Benchmark for K7PbBi2B15O30 (R32)

### Volume
| source | value | notes |
|---|---|---|
| r2SCANh | 14.28 Å³/atom | calculated |
| DFT-r2SCAN | 14.35 Å³/atom | calculated |
| expt. | 13.91 Å³/atom | 296 K, diffraction |